Simulation summary

When 3C-silicon carbide (space group F-43m) (applied [110]–[001] shear of +1.5%) is calculated with PBEsol, the static dielectric constant is 10. Measurements on unstrained SiC (3C, F-43m) find a static permittivity of 9.7 (300 K).
We ran r2SCAN on KRbCdZn<sub>2</sub>Se<sub>4</sub> (space group Cm) and found that its static dielectric constant is 15.
We ran r2SCAN on Al5P2AsN2 (space group I-4m2) (at 3 GPa) and found that its static dielectric constant is 11.
We ran PBEsol on CsIn<sub>2</sub>NbTe<sub>4</sub> (space group I-42m) (remark: doubtful) and found that its static dielectric constant is 22.
When Rb<sub>2</sub>Cu<sub>2</sub>SSe (space group Amm2) is calculated with PBEsol, the static dielectric constant is 8.
We ran r2SCAN+D3(BJ) on Cd<sub>2</sub>Sc<sub>3</sub>InO<sub>8</sub> (space group R-3m) (-1.2% biaxial strain parallel to (0001)) and found that its static dielectric constant is 13.
When MgInAlTe<sub>4</sub> (space group I-4) (+2% strain along [100], no Poisson relaxation) is calculated with PBEsol, the static dielectric constant is 11.
When ordered MgSe<sub>0.5</sub>Te<sub>0.5</sub> (space group I-42d) (-1.2% biaxial strain parallel to (001)) is calculated with PBEsol, the static dielectric constant is 8.
We ran r2SCAN on Ca2V2O7 (space group P-1) (-1% biaxial strain in the (001) plane) and found that its static dielectric constant is 13.
When BaCdH2O2F2 (space group Pm) is calculated with r2SCAN, the static dielectric constant is 10.
When K<sub>2</sub>CaSnGeS<sub>4</sub> (space group Cm) is calculated with PBEsol (remark: doubtful), the static dielectric constant is 20.
We ran r2SCAN on BaCu<sub>2</sub>Se<sub>2</sub> (space group I4<sub>1</sub>/amd) and found that its static dielectric constant is 12.
When RbSnP (space group R3m) is calculated with PBEsol (remark: doubtful), the static dielectric constant is 12.
When Lu<sub>2</sub>SSeH<sub>2</sub> (space group P-3m1) is calculated with PBEsol, the static dielectric constant is 16.
We ran PBEsol on Ruddlesden-Popper barium orthostannate (space group I4/mmm) (+1.6% biaxial strain parallel to (001)) and found that its static dielectric constant is 23.
When ordered Na<sub>0.5</sub>Li<sub>1.5</sub>Se (space group P-4m2) is calculated with PBEsol, the static dielectric constant is 9.
When KAlSbH (space group R3m) (-2% biaxial strain parallel to (0001)) is calculated with PBEsol, the static dielectric constant is 10.
When KTlI<sub>2</sub> (space group R3m) ([11-20] axis strained uniaxially by +4.5%) is calculated with SG4, the static dielectric constant is 11.
We ran PBEsol on BaIn<sub>2</sub>PbO<sub>6</sub> (space group R-3) and found that its static dielectric constant is 11.
We ran PBEsol on Ca<sub>4</sub>ClF<sub>7</sub> (space group Pm) and found that its static dielectric constant is 9.
We ran PBEsol on Y<sub>2</sub>Sc<sub>3</sub>In<sub>2</sub>N<sub>7</sub> (space group R3m) (remark: doubtful) and found that its static dielectric constant is 51.
We ran SG4 on FrScS<sub>2</sub> (space group P6<sub>3</sub>/mmc) and found that its static dielectric constant is 16.
We ran r2SCAN on Rb2YScS4 (space group P2/m) and found that its static dielectric constant is 13.
When ZnInGaSe4 (space group I-4) is calculated with N12 (remark: doubtful), the static dielectric constant is 11.
When α-zinc diphosphide (applied [001]–[100] shear of +1.5%) is calculated with PBEsol, the static dielectric constant is 11. Experiment gives unstrained ZnP2 (P21/c) a static permittivity of 10.1 (along b).
We ran r2SCAN on YCd<sub>2</sub>NbO<sub>6</sub> (space group R3) and found that its static dielectric constant is 25.
When Ca<sub>3</sub>BBiO<sub>3</sub> (space group P6<sub>3</sub>/mmc) is calculated with PBEsol, the static dielectric constant is 15.
We ran r2SCAN on Mg2Cd3S4Se (space group Imm2) (-0.75% biaxial strain in the (001) plane) and found that its static dielectric constant is 8.
When CuBOSe (space group Cc) (at 3 GPa) is calculated with r2SCAN, the static dielectric constant is 15.
We ran r2SCAN+D3(BJ) on Ba2Mg2SeS3 (space group Pmm2) and found that its static dielectric constant is 13.
When K2PdF3Cl (space group Amm2) is calculated with r2SCAN+D3(BJ)-ATM, the static dielectric constant is 5.
We ran PBEsol on ordered Mg<sub>0.5</sub>Hg<sub>0.5</sub>S (space group P-4m2) (remark: doubtful) and found that its static dielectric constant is 12.